First-principles data

formula & space group & system & functional & remark & result & measured \\
\hline
cesium peroxide & #71 & +3% uniaxial deformation along [001] & DFT (PBEsol) & without LO-TO splitting & highest zone-center phonon 833 cm-1 & unstrained CsO (Immm): highest zone-centre phonon = 742 cm⁻¹ (by Raman scattering) \\
GeBiSb3Te7 & P3m1 & -1.5% biaxial strain in the (0001) plane & PBE0@PBE & doubtful: the step to a band edge, which was taken from another method's bands, may not hold here & theoretical band gap 1.19 eV & - \\
PdAuBi4Sb4 & C222 & - & DFT (PBEsol) & - & volume 26.8 Å³/atom & - \\
Ag2 Al1 Cu1 & #123 & 8 GPa & DFT (PBEsol) & - & density of states within about 0.2 eV of the Fermi level 0.278 states/eV per atom; mean Fermi velocity 11.13 10⁵ m/s & - \\
Ge2Sc2Te5 & P-3m1 & - & rVV10 & - & formation energy -0.67 eV/atom & - \\
magnesium oxide & - & - & CHGNet 0.3.0 (machine-learned potential) & - & volume 9.6 Å³/atom & volume = 9.34 Å³/atom (diffraction) \\
anatase-type zirconia & - & under biaxial strain of -1% in the (001) plane & rigid-ion Morse (force field) & - & energy relative to the unstrained cell 4.357 meV/atom; mean in-plane stress, positive in tension -4.929 GPa & - \\
rock-salt strontium oxide & - & +1% uniaxial deformation along [001] & DFT (PBEsol) & - & density 5.056 g/cm³; mean distance to the nearest neighbour 2.562 Å; shortest distance from O to its first shell of neighbours 2.562 Å; longest distance from O to its first shell of neighbours 2.593 Å; mean transverse strain -0.201 % & unstrained SrO (cubic, Fm-3m): density = 5.1 g/cm³ (298 K) \\